DFT results

AsAuBa (space group P6₃/mmc) by DFT-r2SCAN => theoretical band gap 0.00 eV
AlCoMo (space group F4̄3m) by DFT-r2SCAN => magnetization M 0.00 μ_B/atom
AlNZr₂ MAX phase, compare: mixture by BEEF-vdW => energy of formation ΔEf at the BEEF-vdW level -1.056 eV/atom, formation energy uncertainty from the BEEF-vdW ensemble 0.131 eV/atom, spread in the energy relative to the mixture of competing phases 30 meV/atom, proportion of ensemble members predicting it to be more stable than the competing-phase mixture 11 %
TaCoB3 (space group Cmcm) by DFT-r2SCAN => magnetization M 0.00 μ_B/atom
MgHf2N2Se2 (space group R-3m) by r2SCAN+rVV10 => heat of formation -1.79 eV/atom
BInLi₂S₃ (space group Pnma) by r2SCAN+rVV10 => incompressibility 35 GPa
tantalum pentoxide (Ta₂O₅) (space group I4/mmm) by DFT-r2SCAN => average volume per atom 14.2 Å3/atom [experiment: Ta2O5 (Pmmm): volume = 12.73 Å³/atom (diffraction)]
lithium gallium selenide (LiGaSe₂) (space group P3m1) by DFT-HSE06 => theoretical minimum direct band gap 0.99 eV [experiment: LiGaSe2 (Pna21): band gap = 3.13 eV (295 K, optical transmittance)]
Rb3Mg2BrCl6 (space group P4/mmm) by r2SCAN+rVV10 => magnetization M 0.00 μ_B/atom
Rh2TaIn (space group I4/mmm) by DFT-r2SCAN => magnetization M 0.00 μ_B/atom
Sr5La2Pd17 (space group Cmm2) by DFT-r2SCAN => magnetization M 0.00 μ_B/atom
Cs₂GeMgTe₄ (space group Fddd) by r2SCAN+rVV10 => magnetization M 0.00 μ_B/atom